{"formula": "(111)-oriented Zr4Pt2N surface", "sg": "Fd-3m, no. 227", "xc": "the study of adsorption in HSE06 (starting from r2SCAN's structures)", "E_ads(H) from HSE06 [eV]": -1.126}
{"formula": "CdI2-type SiS2", "case": "F_i center", "xc": "the study of a defect (r2SCAN+rVV10, against HSE06's band edges)", "ΔE_f of the defect at midgap under optimal growth conditions for its formation [eV]": 2.05, "midgap interstitial formation energy E_form relative to the elemental phase [eV]": -1.71}
{"formula": "V5Al2C3", "sg": "R-3m, no. 166", "case": "O_i center", "xc": "DFT (r2SCAN)", "binding energy (BE) of one additional O atom [eV]": 3.34, "relaxation volume Ω_rel of an interstitial oxygen atom [Å^3]": 4.6, "O-induced change in net cell magnetic moment (one atom added) [μB]": 0.00}
{"formula": "CaInIO6", "sg": "P-31c, no. 163", "xc": "DFT (r2SCAN)", "E_form [eV atom⁻¹]": -1.55}
{"formula": "(021)-oriented Ni3Pt surface", "sg": "Pmmm, no. 47", "xc": "DFT (r2SCAN)", "surface formation energy [J/m^2]": 1.89}
{"formula": "Mn3N", "sg": "P6_322, no. 182", "xc": "optB86b-vdW", "E_form [eV atom⁻¹]": -0.32, "measured": "Mn3N (phase not stated): formation enthalpy = -0.338 eV/atom (298 K)"}
{"formula": "Sr2Au2Bi", "sg": "Cmmm, no. 65", "xc": "r2SCAN+rVV10", "net magnetic moment μ [Bohr magnetons per atom]": 0.00}
{"formula": "Ni2Te4Br", "sg": "Cmcm", "xc": "r2SCAN+rVV10", "density [g cm⁻³]": 6.65, "energy above the lowest-energy combination of other phases [meV atom⁻¹]": 66, "E_coh [eV atom⁻¹]": 3.29, "Fermi-level density of states [per eV per atom]": 0.42}
{"formula": "(01-15)-oriented Sb2AsSe surface", "sg": "R-3m, no. 166", "xc": "r2SCAN+rVV10", "work function Φ [eV]": 4.28}
{"formula": "Tb5SiSe5", "sg": "C2/m, no. 12", "xc": "r2SCAN+rVV10", "E_form [eV atom⁻¹]": -1.99}
{"formula": "SrZrGe2O7", "sg": "P2_1/c, no. 14", "xc": "r2SCAN+rVV10", "remark": "with most of the surface rearranged", "weighted surface energy of the Wulff shape [J/m^2]": 1.14, "proportion of the equilibrium particle surface occupied by the dominant facet type [%]": 28, "particle flatness (Wulff model)": 1.14, "elongation of the equilibrium morphology": 1.16, "sphericity of the Wulff shape": 0.902, "energy of formation of a 5 nm nanocrystal [eV atom⁻¹]": -2.572}
{"formula": "CsSc(SeO3)2", "sg": "Pnma, no. 62", "xc": "r2SCAN+rVV10", "density [g cm⁻³]": 4.28, "energy above the lowest-energy combination of other phases [meV atom⁻¹]": -50, "E_coh [eV atom⁻¹]": 4.69}
{"formula": "Ti63Bi", "sg": "Fmm2, no. 42", "xc": "DFT (PBEsol)", "density [g cm⁻³]": 4.97, "energy above the lowest-energy combination of other phases [meV atom⁻¹]": 22, "Fermi-level density of states [per eV per atom]": 0.98}
{"formula": "quadruple perovskite CaPd3V4O12", "xc": "DFT (r2SCAN)", "bulk elastic modulus [GPa]": 237}
{"formula": "NaAu2Zn9", "sg": "I41/amd", "xc": "DFT (r2SCAN)", "density [g cm⁻³]": 8.47, "energy above the lowest-energy combination of other phases [meV atom⁻¹]": 24, "E_coh [eV atom⁻¹]": 1.91, "Fermi-level density of states [per eV per atom]": 0.29}
{"formula": "wolframite-type MgMoO4", "xc": "hybrid DFT (HSE06)", "calculated electronic band gap [eV]": 4.09, "measured": "MgMoO4 (C2/m): band gap = 4.97 eV (single crystal, optical absorption edge)"}
{"formula": "PdZnIn", "sg": "Cmcm", "xc": "DFT (r2SCAN)", "E_form [eV atom⁻¹]": -0.45}
{"formula": "zinc-blende GaAs", "sg": "F-43m, no. 216", "xc": "r2SCAN+rVV10", "elongation of the equilibrium morphology": 1, "particle flatness (Wulff model)": 1, "proportion of the equilibrium particle surface occupied by the dominant facet type [%]": 94, "weighted surface energy of the Wulff shape [J/m^2]": 0.87, "energy of formation of a 5 nm nanocrystal [eV atom⁻¹]": -0.281, "sphericity of the Wulff shape": 0.92, "measured": "surface energy = 0.87 J/m² ((110) face, fracture energy, fracture experiments)"}
{"formula": "Al2BiP", "sg": "I-42d, no. 122", "xc": "hybrid DFT (HSE06)", "calculated E_g (direct) [eV]": 1.46, "calculated electronic band gap E_g with SOC included [eV]": 1.18}
{"formula": "BaLa2O4", "sg": "Fd-3m", "xc": "hybrid DFT (HSE06)", "calculated E_g (direct) [eV]": 4.86, "calculated electronic band gap E_g with SOC included [eV]": 4.82, "density [g cm⁻³]": 5.56, "energy above the lowest-energy combination of other phases [meV atom⁻¹]": -2}
{"formula": "(131)-oriented La3InTe6 surface", "sg": "Cmc2_1, no. 36", "xc": "DFT (r2SCAN)", "surface formation energy [J/m^2]": 0.43}
{"formula": "Ta2CrB2", "sg": "P4/mbm", "xc": "DFT (r2SCAN)", "E_form [eV atom⁻¹]": -0.73}
{"formula": "Zr6MnTe2", "sg": "P-62m, no. 189", "xc": "DFT (r2SCAN)", "maximum magnetic moment on an individual atom [μB]": 2.75, "saturation magnetic polarisation J_s [T]": 0.14, "unsigned degree of spin polarisation at E_F [%]": 10, "energetic preference for ferromagnetism over the lowest-lying alternative ordering [meV per magnetic atom]": 30}
{"formula": "MgCdGe2P4", "sg": "I-4", "case": "Fe on Ge's site", "xc": "the study of a defect (r2SCAN, against HSE06's band edges)", "ΔE_f of the defect at midgap under optimal growth conditions for its formation [eV]": 1.89, "mid-gap defect formation energy minimised over sites and allowed chemical potentials [eV]": 1.89}